DFT results

With GW (G0W0@r2SCAN), we obtain for cubic ScCa2SbO6 (No. 225) a calculated E_gap of 6.0 eV.

With PBE0, we obtain for trigonal PbZnSeTe (No. 156) (with the lattice vectors of ZnHgSeTe) a calculated E_gap of 1.3 eV.

As measured, Ba2BiNbO6 (double perovskite, R-3) has a band gap of 2.8 eV (film, 300 K, UV-vis-NIR absorption). Calculations on monoclinic barium bismuth niobium oxide (Ba2BiNbO6) (No. 12) with DD-r2SCANH yield a calculated E_gap of 3.4 eV.

With HSE, we obtain for monoclinic Bi2Sn3Se3Te3 (No. 12) (biaxially strained by +1% in the (010) plane) a calculated E_gap of 0.0 eV.